Calculated properties

With DFT (r2SCAN), we obtain for CNTi2 [No. 166] a volume of 9.8 Å3/atom.
Calculations on SrCaZnN2 [Cmcm] with optB88-vdW yield a volume of 17.9 Å3/atom.
Calculations on NdNi2Si2 [No. 139] with DFT (PBEsol) yield a volume of 15.1 Å3/atom. Experiment gives it a volume of 15.47 Å³/atom (diffraction).
With MACE-MPA-0 (machine-learned potential), we obtain for HfSi4Zr3 [No. 6] a volume of 17.4 Å3/atom.
Calculations on Al2N4ScY [No. 25] with PET-OMat-S (machine-learned potential) yield a volume of 10.9 Å3/atom.
Calculations on lanarkite-type MoO5Pb2 with DFT (PBE) yield a volume of 18.6 Å3/atom. As measured, it has a volume of 17.19 Å³/atom (293 K, diffraction).
Calculations on Ge2Pb2Se3Te [No. 8] with PET-MAD-S 1.6 (machine-learned potential) yield a volume of 29.6 Å3/atom.
With PET-OMAD-S (machine-learned potential), we obtain for Al3InP4 [No. 121] a volume of 21.6 Å3/atom.